DFT results

WC gives HgGeO3 (No. 167) a volume of 11 Å³/atom.

r²SCAN+SOC gives orthorhombic LaTaO4 (under biaxial strain of -3% in the (100) plane) a volume of 13 Å³/atom. Experimentally, unstrained LaTaO4 (Cmc21) has a volume of 13.72 Å³/atom (diffraction).

HSE predicts that inverse Heusler Mn2RuSn (No. 216) (remark: without LO-TO splitting) has a highest zone-center phonon frequency of 237 cm-1.

r²SCAN+D3(BJ)-ATM gives hexagonal Pd2Ge (No. 189) a volume of 15 Å³/atom.

r²SCAN gives Ti2Pt2Au2InAl (No. 115) a volume of 17 Å³/atom.

SG4 gives Ti2InN MAX phase a volume of 14 Å³/atom.

r²SCAN+SOC predicts that Cs3RbAu2P2 (No. 6) has a volume of 34 Å³/atom.

rVV10 predicts that α-GeSe (Pnma) has a volume of 25 Å³/atom. Experiment gives it a volume of 22.57 Å³/atom (diffraction).

r²SCAN predicts that KNbO3 (No. 148) has a lowest optical phonon at the zone centre (negative if imaginary) of 116.8 cm⁻¹, a mean electronic relative permittivity of 3.589, a long-wavelength refractive index (mean over directions) of 1.894 and a birefringence (extraordinary less ordinary index) of -0.322. When KNbO3 (Amm2) is measured, the electronic permittivity is 4.69 and the refractive index is 2.2 (single crystal, at 633 nm). When KNbO3 (orthorhombic, Amm2) is measured, the size of the birefringence is 0.1323 (single crystal, at 1064 nm).

HISS predicts that Fe2Rh (No. 227) (remark: doubtful) has a lowest optical phonon at the zone centre (negative if imaginary) of 61.40 cm⁻¹.

LAK predicts that KBC (P63/mmc) has a theoretical band gap of 0.4 eV.

PET-OMat-S (machine-learned potential) gives Ga (No. 166) (2 GPa) a volume of 22 Å³/atom. In the lab, Ga (Cmcm) at ambient pressure shows a volume of 18.68 Å³/atom (257 K, diffraction).

GGA-PBEsol gives Li2SrTe2 (P-3m1) (remark: without LO-TO splitting) a highest zone-center phonon frequency of 315 cm-1.

vdW-DF-C09 gives half-Heusler TiIrAs (under biaxial strain of -1% in the (001) plane) a volume of 17 Å³/atom.

rigid-ion Morse (force field) predicts that Ba2ZrGeO6 (P4/mmm) (remark: without LO-TO splitting) has a highest zone-center phonon frequency of 897 cm-1.

HSE predicts that RuCd2 (No. 123) (remark: without LO-TO splitting) has a highest zone-center phonon frequency of 223 cm-1.

GGA-PBEsol gives In2N (No. 166) (remark: without LO-TO splitting) a highest zone-center phonon frequency of 285 cm-1.

HSE12s+SOC predicts that BaAuSi (No. 194) has a volume of 27 Å³/atom.

HISS predicts that Ir3Cu (No. 123) has a lowest optical phonon at the zone centre (negative if imaginary) of 117.5 cm⁻¹.

PET-OMat-S (machine-learned potential) predicts that Mg2Zn3S2Se3 (No. 160) has a formation energy of -1.0 eV/atom.

BEEF-vdW gives YAg2Si2 (No. 139) a lowest optical phonon at the zone centre (negative if imaginary) of 86.39 cm⁻¹.

AM05 predicts that Sr2Ru4Ge2AsP (No. 38) (under biaxial strain of -1% in the (100) plane) has a volume of 18 Å³/atom.

PET-OMat-S (machine-learned potential) predicts that ZrTiSi2 (No. 11) (remark: without LO-TO splitting) has a highest zone-center phonon frequency of 409 cm-1.

GGA-PBEsol predicts that Ca3BSbO3 (No. 194) has a mean electron effective mass of 0.71 m_e.